B2 ruthenium aluminide
functional: DFT-PBEsol
density: 8.067 g/cm³
mean distance to the nearest neighbour: 2.577 Å
lattice constant a: 2.976 Å
mean distance from the Al site to its 8 nearest neighbours: 2.577 Å
lab value: density = 7.87 g/cm³ (CsCl type (B2), theoretical density), a = 2.992 Å (quoted from Fleischer et al.)

Rh-Ga compound RhGa (P2$_{1}$3, #198)
functional: DFT-PBEsol
density: 10.34 g/cm³
mean distance to the nearest neighbour: 2.506 Å
lattice constant a: 4.805 Å
mean distance from the Rh site to its 13 nearest neighbours: 2.750 Å

cubic zinc sulfide, +3% (001) biaxial strain
functional: DFT-PBEsol
density: 4.138 g/cm³
mean distance to the nearest neighbour: 2.335 Å
shortest distance from S to its first shell of neighbours: 2.335 Å
longest distance from S to its first shell of neighbours: 2.335 Å
lab value: unstrained ZnS (sphalerite, F-43m): density = 4.1 g/cm³

Ru-Cu-Al compound RuCuAl$_{4}$ (I422, #97)
functional: DFT (r2SCAN)
density: 4.979 g/cm³
mean distance to the nearest neighbour: 2.538 Å
lattice constant a: 5.940 Å
lattice constant c: 5.152 Å
mean distance from the Ru site to its 10 nearest neighbours: 2.545 Å